Calculated properties

r2SCAN gives a (110) slab of AlCu in P4/mmm, tetragonal (film thickness 7.9 Å) (remark: doubtful: it includes the strain energy of another functional's geometry) a surface energy of 1.37 J/m2. r2SCAN+rVV10 predicts that a (110) slab of α-gadolinium dicarbide (film thickness 10.4 Å) (remark: not the ground state; doubtful: it includes the strain energy of another functional's geometry) has a surface energy of 0.93 J/m2. PET-OMat-S (machine-learned potential) predicts that a (100) slab of Ta3B2 in P4/mbm, tetragonal (film thickness 12.4 Å) has a surface energy of 3.09 J/m2. PET-OMat-S (machine-learned potential) gives Ga at the Ge position (GaGe) in Mg2TiGeO6 in R3, rhombohedral (1 in every 4 substituted) a substitution energy of 0.98 eV. r2SCAN+rVV10 predicts that a (110) slab of MgO (magnesium oxide) in F-43m, cubic (film thickness 6.4 Å) has an electron affinity of 2.36 eV. Experiment gives MgO (Fm-3m) an electron affinity of 1 eV. PBEsol predicts that the (11-20) surface of Zn3S2Se in R3m (3.9 Å film) has a mean distance to the nearest neighbour of 2.263 Å, a distance between the film's outermost nuclei of 2.500 Å and a shortest distance between two atoms of 2.239 Å. LDA gives half-Heusler LuPtBi in F-43m, cubic a lattice constant a of 6.531 Å. Measurements on it find a = 6.58 Å (half-Heusler (MgAgAs type), single crystal, X-ray diffraction). r2SCAN gives Au at the Fe position (AuFe) in FeAl2O4 (iron aluminate) in Fd-3m, cubic (1 in every 4 substituted) (remark: doubtful) a density of states within about 0.4 eV of the Fermi level of 0.159 states/eV per atom and a spin polarisation near the Fermi level of -22.51 %. PBE gives a neutral C interstitial in Fe3N in P6322 (24-atom cell) a density of states within about 0.4 eV of the Fermi level of 0.911 states/eV per atom, a spin polarisation near the Fermi level of -46.69 %, a net spin moment of the cell of 33.06 μB and a largest spin moment on one atom of 2.149 μB. WC gives SnSi2 in Imm2, orthorhombic a computed smallest direct gap of 0.621 eV. PET-OMat-S (machine-learned potential) predicts that In3GaSb2N2 in Pm, monoclinic has an energy of formation of 0.09 eV/atom. PBE predicts that the neutral Hf self-interstitial (Hf_i) in HfZrS2Se2 in Pm, monoclinic (supercell size: 24 atoms, reference: pure elements) (remark: doubtful: it includes the strain energy of another functional's geometry) has a defect formation energy of -1.13 eV. PBEsol predicts that a (010) slab of HfNb2CN2 in Imm2, orthorhombic (film thickness 6.6 Å) has a work function of 2.94 eV. revPBE gives a neutral W-on-Zr antisite in ZrW2 in Fd-3m (24-atom cell, W-rich) (remark: doubtful: it includes the strain energy of another functional's geometry) a defect formation energy of 1.11 eV. PBEsol gives Sc3TiN4 in Pm-3m, cubic a density of states within about 0.4 eV of the Fermi level of 0.161 states/eV per atom. PET-OMat-S (machine-learned potential) predicts that Nb2Cr2CN in P4mm, tetragonal has an energy of formation of -0.50 eV/atom. PBE predicts that a (110) slab of B2 CuZn (film thickness 8.4 Å) has a density of states within about 0.2 eV of the Fermi level of 0.367 states/eV per atom. PET-MAD-S 1.6+D3(BJ) (machine-learned potential) predicts that an ultrathin sheet of P2S3 (diphosphorus trisulfide) in P-1, triclinic (2-layer-thick film) has a cleavage energy of 0.30 J/m2. MACE-MPA-0 (machine-learned potential) predicts that Co2NiSi6 in P-3m1, trigonal has an energy of formation of -0.46 eV/atom. SevenNet-l3i5 (machine-learned potential) predicts that S at the N position (SN) in Hf4CN2 in I4/mmm, tetragonal (1 in every 10 substituted) has a substitution energy of 1.33 eV. PET-OMat-S (machine-learned potential) gives RuPt in Pmn2_1, orthorhombic a volume of 14.7 Å³/atom. SevenNet-0 (machine-learned potential) predicts that HfZr2Ti3N6 in C2/m, monoclinic has an energy of formation of -1.75 eV/atom. MACE-MPA-0 (machine-learned potential) gives PbSiC2 in R3m, rhombohedral an energy of formation of 0.75 eV/atom. PBEsol predicts that the (001) surface of ScGaN2 in Fd-3m (6.5 Å film) has an electron affinity of 2.85 eV.